BeCd2Te2Se (Cm, monoclinic) by HSE06 => computed direct band gap 1.645 eV
Ag2BiGaSe4 (P1, triclinic), P1 ordering by GGA-PBEsol => atomic volume 22 A^3/atom
VO2 (C2/m) by r²SCAN => atomic volume 10 A^3/atom; vs experiment: VO2 (P21/c): volume 9.84 Å³/atom (diffraction)
CrIn (P4/nmm, tetragonal) by GGA-PBEsol (remark: not the ground state; doubtful) => atomic volume 17 A^3/atom